Simulation summary

PbGeSiO6 [P2] was studied in r2SCAN, where its electron effective mass equals 0.66 mₑ.

Within PBE, InAl₂P₃ [P3m1] is found to have an electron effective mass of 0.35 mₑ.

ScNbO4 [Cmmm] was studied in r2SCAN, where its density equals 4.689 g cm⁻³, its mean nearest-neighbor separation equals 1.997 Å, its lattice parameter a equals 6.665 Å, its b-axis length equals 6.855 Å, its c-axis lattice parameter equals 3.129 Å and its ⟨d_NN⟩ (Sc site, 6-fold coordination) equals 2.107 Å.

Within PET-OMAD-S (machine-learned potential), matlockite-type SrFCl is found to have a volume per atom of 19.2 A^3/atom. In the lab, SrFCl (P4/nmm) shows a volume of 19.74 Å³/atom (diffraction).